Task: estimate the PBEsol result for Mg2Co6C (space group Fm-3m).
Answer: shear modulus μ 63 GPa and modulus of elasticity in tension 171 GPa

Task: estimate the r2SCAN+rVV10 result for HgWI6 (space group P-1, no. 2).
Answer: calculated E_gap 1.0 eV

Q: What does r2SCAN+rVV10 give for the Rb3TlAt4 (01-18) surface (space group R-3m, no. 166)?
A: The surface energy is 0.1 J/m^2.

Q: What does r2SCAN give for TiO2 (space group C2)?
A: The atomic volume is 14 Å^3/atom.
Experiment gives TiO2 (P42/mnm) a volume of 10.39 Å³/atom (300 K, diffraction).

Task: estimate the r2SCAN+U+rVV10 result for VN2O7 (space group P21/c, no. 14) (spin-paired calculation).
Answer: formation energy from the elements -1.0 eV per atom

Task: estimate the r2SCAN+rVV10 result for the LiBa2BiO (2 1 1) surface (space group P4/mmm, no. 123) (remark: perhaps lowered by a distortion).
Answer: surface energy 0.5 J/m^2

Task: estimate the rev-vdW-DF2 result for Cu(SCN)2 (space group P-1, no. 2).
Answer: theoretical density 2.51 g/cm^3, energy above the lowest-energy combination of other phases 363 meV/atom and D(EF) 0.24 per eV per atom
As measured, Cu(SCN)2 (P-1) has a density of 2.356 g/cm³.

Q: What does r2SCAN give for the Co2B (3 3 2) surface (space group I4/mcm, no. 140)?
A: The work function Φ is 4.9 eV.

Q: What does r2SCAN give for the Cu3MnGa2Se6 (1 0 0) surface (space group Fdd2, no. 43)?
A: The work function Φ is 5.4 eV.

Q: What does r2SCAN give for fcc YH2?
A: The atomic volume is 12 Å^3/atom.
When it is measured, the volume is 12.02 Å³/atom (diffraction).

Task: estimate the r2SCAN+rVV10 result for ScGe3As5 (space group C2/m, no. 12).
Answer: calculated E_gap 0.0 eV

Task: estimate the r2SCAN result for Mg2GeO4 (space group Imma, no. 74).
Answer: atomic volume 10 Å^3/atom
When Mg2GeO4 (Fd-3m) is measured, the volume is 10.01 Å³/atom (diffraction).

Q: What does r2SCAN give for ScMgMn2Ge2 (space group P4mm, no. 99)?
A: The shear modulus μ is 56 GPa and the modulus of elasticity in tension is 135 GPa.

Task: estimate the r2SCAN+U result for NiPd2O3 (space group C2/m, no. 12).
Answer: maximum magnetic moment on an individual atom 1.62 μ_B, μ_0M_s 0.02 T, magnitude of the spin polarization at the Fermi level 38 % and energy change from FM to the most stable non-FM ordering -36 meV per magnetic atom

Q: What does r2SCAN give for Li5MgMn2N3S (space group Pc, no. 7)?
A: The magnetization M is 0.0 μB per atom.

Q: What does r2SCAN give for SrPtAs2O5 (space group Pnma, no. 62)?
A: The magnetization M is 0.0 μB per atom.